First-principles data

formula & space group & case & method & remark & result & expt. \\
\hline
orthorhombic In$_{2}$GaTe$_{3}$ (indium gallium telluride) & #71 & neutral antisite tellurium on the indium sublattice (Te$_{In}$), 30-atom cell, chemical potentials of the pure elements & r²SCAN & - & formation enthalpy 1.21 eV & - \\
monoclinic O$_{6}$TeW & #4 & - & GGA-PBEsol & - & atomic volume 13.2 Å^3/atom & - \\
monoclinic InGaP$_{2}$ (indium gallium phosphide) & #8 & - & r²SCAN & - & atomic volume 22.9 Å^3/atom & - \\
monoclinic MnRuP$_{2}$ (manganese ruthenium phosphide) & #11 & (001) slab, 18.0-Å-thick slab & GGA-PBEsol & doubtful & surface energy 2.40 J/m2 & - \\
CaAgZn & C2/m & (001) surface, 10.6 Å film & GGA-PBEsol & - & electron work function 2.99 eV & - \\
MnFe2CoNi2 & P2/m & (001) surface, 12.2 Å film & WC & - & N(E) within ~0.2 eV of E$_{F}$ 0.662 states/eV per atom; spin polarization near E$_{F}$ -38.60 %; largest single-site spin moment (m$_{max}$) 3.253 μB & - \\
NaCl-type AsSn & - & - & PBEsol+D3(BJ) & doubtful & N(E) within ~0.2 eV of E$_{F}$ 0.333 states/eV per atom & - \\
cubic BSb & #216 & gallium-on-boron substitution (Ga$_{B}$), on 1 of 27 sublattice sites & GGA-PBEsol & - & calculated largest energy gap near the Fermi level 0.580 eV; calculated energy gap between occupied and unoccupied states 0.580 eV & - \\
monoclinic Ge$_{2}$N$_{4}$Sn & #9 & aluminum-on-germanium substitution (Al$_{Ge}$) (site 2 of 2), on 1 of 8 sublattice sites & GGA-PBE & - & cell length a 6.987 Å; b 10.18 Å; length of lattice vector c 6.113 Å; average distance from the impurity site to the 4 nearest atoms 1.921 Å; ΔV$_{atom}$/V$_{atom}$ 0.196 % & - \\
TiVCo4Sn2 & P4/mmm & - & GGA-PBEsol & - & ρ 8.932 g/cm3; mean nearest-neighbour (NN) spacing 2.580 Å; average nearest-neighbor distance around V (CN = 8) 2.575 Å; average nearest-neighbor distance around Ti (CN = 8) 2.594 Å & - \\
B2 RuSi & - & (110) slab, 8.2-Å-thick slab & r²SCAN & doubtful & N(E) within ~0.2 eV of E$_{F}$ 0.407 states/eV per atom & - \\
tetragonal Fe$_{2}$SSe & #129 & +1.5% biaxial strain in the (001) plane & GGA-PBE & doubtful & N(E) within ~0.4 eV of E$_{F}$ 0.690 states/eV per atom & - \\
LiGaAsI & R3m & (11-20) surface, 12.4 Å film & GGA-PBE & - & electron affinity (EA) 3.93 eV & - \\
rhombohedral CdCl$_{2}$ (cadmium chloride) & #166 & ultrathin sheet, 3 ML & HSE06 & - & calculated E$_{g}$ (direct) 4.853 eV & bulk CdCl2 (R-3m): band gap = 6.4 eV (single crystal, near-normal-incidence reflectance) \\
C49 TiSi2 & Cmcm & (001) surface, 7.2 Å film & GGA-PBE & - & surface energy 1.62 J/m2 & - \\
trigonal OSZr & #156 & - & HSE06@PBE & - & calculated E$_{gap}$ 2.88 eV & - \\
monoclinic SrWO$_{4}$ (strontium tungsten oxide) & #15 & neutral tungsten monovacancy (V$_{W}$), 24-atom host supercell & r²SCAN & - & net μ$_{spin}$ per cell 6.001 μB & - \\
HfTaSn2S8 & P2/m & sheet, 1 layer & PBE+D3(BJ) & - & energy of cleavage 0.37 J/m2 & - \\
rhombohedral Y$_{2}$AlInN$_{4}$ (yttrium aluminum indium nitride) & #160 & - & SCAN & - & calculated largest energy gap near the Fermi level 1.421 eV; calculated energy gap between occupied and unoccupied states 1.421 eV & - \\
GaSbSeTe2 & Imm2 & - & PET-OMat-S (machine-learned potential) & - & E$_{f}$ -0.10 eV/atom & - \\
Ga4SeS3 & Cm & sheet, 1 layer & PBE0@PBE & doubtful & ionisation energy 7.01 eV & - \\
trigonal InGaN$_{2}$ (indium gallium nitride) & #156 & neutral nitrogen monovacancy (V$_{N}$) (next to 1 Ga and 3 In), 36-atom cell, chemical potentials of the pure elements & LDA & - & formation enthalpy 1.91 eV & - \\
SnGe3 & P3m1 & (11-20) surface, 4.2 Å film, hydrogen-capped & GGA-PBEsol & - & distance between the slab's top and bottom atomic planes, not counting H 2.142 Å; minimum pair distance r$_{min}$ (H atoms omitted) 2.425 Å & - \\
LaIn2N3 & P-3m1 & neutral N interstitial, 24-atom cell & r2SCAN+D4 & - & largest single-site spin moment (m$_{max}$) 0.163 μB & - \\